Calculations on C12H12S4 [P21/c] with HSE06+D3(BJ) (remark: doubtful: the cell isn't fully relaxed) yield an average volume per atom of 10.1 Å^3/atom. When it is measured, the volume is 10.66 Å³/atom (296 K, diffraction).

Calculations on NaCu3S2 [R-3m, rhombohedral] with PET-OMat-S (machine-learned potential) yield a lowest q = 0 optical phonon frequency ν_opt (minus sign if imaginary) of 40.42 cm-1.

Calculations on CoRu2PdGe4 [Pm] with rMS-RPBEl yield a mean density of states in a window of roughly ±0.2 eV centred on E_F of 0.297 states/eV per atom, a spin polarisation near the Fermi level of -10.51 % and a largest local magnetic moment (spin contribution) of 0.637 μB.

Calculations on Cr2Hf2C3 [R3m, rhombohedral] (-1% equibiaxial strain in (10-10)) with AM05 (remark: doubtful: the average over energy may be far from the value at the Fermi level itself, and can even change the other way) yield a mean density of states in a window of roughly ±0.2 eV centred on E_F of 0.291 states/eV per atom.

With MS-B86bl, we obtain for WAlGe [I4mm, tetragonal] an average volume per atom of 15.0 Å^3/atom.

Calculations on TaNb2VN4 [Pmm2, orthorhombic] with DFT (PBEsol) yield a K_0 of 342 GPa.

With DFT (r2SCAN), we obtain for MgCd3S2Se2 [R3m, rhombohedral] a calculated electronic band gap of 1.42 eV.

With hybrid DFT (HSE06), we obtain for wurtzite GaAs [P6_3mc, hexagonal] (shear strain of +3.6% between the [0001] and [1-100] directions) a calculated electronic band gap of 1.27 eV. In the lab, unstrained GaAs (F-43m) shows a band gap of 1.42 eV (300 K, bulk).

With MVS, we obtain for AgCu8 [C2/m, monoclinic] (remark: doubtful: the k-mesh, or the interpolation on it, may be too coarse) a mean density of states in a window of roughly ±0.2 eV centred on E_F of 0.296 states/eV per atom.

Calculations on C14H8Se2 [P2_1/c, monoclinic] (fixed C14H8S2 cell) with DFT (r2SCAN) (remark: doubtful) yield a direction-averaged hole mass m_h (harmonic mean) of 4.256 m0.

With DFT (PBEsol), we obtain for CsKIn2Pb2 [P4mm, tetragonal] an average volume per atom of 37.0 Å^3/atom.

With v2-sregTM, we obtain for Pd3S [Cmcm, orthorhombic] (ε_[100] = +1.5%, uniaxial) a mean density of states in a window of roughly ±0.2 eV centred on E_F of 0.397 states/eV per atom.

With DFT (r2SCAN), we obtain for Rb2LiAsF6 [Fm-3m, cubic] (ε_[001] = -1.2%, uniaxial) (remark: doubtful) a CBM effective mass of 1.47 m0.

Calculations on BaClI [C2/m, monoclinic] with optB88-vdW (remark: doubtful) yield a CBM effective mass of 1.12 m0.

With DFT (r2SCAN), we obtain for AuAgCl5 [C2/m, monoclinic] (remark: doubtful: the cells may differ in a second way, such as a distortion that only some of them made, so their differences needn't come from the stated change) an average volume per atom of 28.4 Å^3/atom.

Calculations on Hf3CoNi2Si3 [P3m1] with SevenNet-0 (machine-learned potential) yield a G_VRH of 34.17 GPa, an E_VRH of 95.42 GPa, an elastic stiffness coefficient c11 of 188.2 GPa, an elastic stiffness coefficient c12 of 138.4 GPa, an elastic stiffness coefficient c13 of 136.3 GPa and an elastic stiffness coefficient c33 of 183.3 GPa.

Calculations on Sc5Ni [C2/m, monoclinic] (8 GPa) with DFT (PBEsol) yield a mean density of states in a window of roughly ±0.2 eV centred on E_F of 1.142 states/eV per atom.

Calculations on NiW8 [I4/mmm, tetragonal] with DFT (PBEsol) yield an average volume per atom of 15.2 Å^3/atom.

Calculations on Cs2KVBr6 [Fm-3m, cubic] (alternating spin-up and spin-down (001) planes) with DFT (r2SCAN) yield a largest local magnetic moment (spin contribution) of 1.961 μB.

Calculations on LiRhSe2 [R-3m] with v2-sregTM yield a direction-averaged hole mass m_h (harmonic mean) of 2.097 m0.

Calculations on Pt3Au7 [Amm2, orthorhombic] with EAM (force field) yield an average volume per atom of 16.4 Å^3/atom.

Calculations on SrAuBi [P4/nmm, tetragonal] with WC yield a calculated electronic band gap of 0.00 eV.

Calculations on Ag2TlFeS4 [I-4, tetragonal] (fixed Ag2TlInS4 cell) with DFT (r2SCAN) yield a mean nearest-neighbour distance of 2.430 Å and an average nearest-neighbor distance at the 4-coordinate Fe site of 2.317 Å.

With hybrid DFT (HSE06), we obtain for CeSF [P4/nmm, tetragonal] (+1.5% equibiaxial strain in (001)) a magnetic moment of 0.33 Bohr magnetons per atom.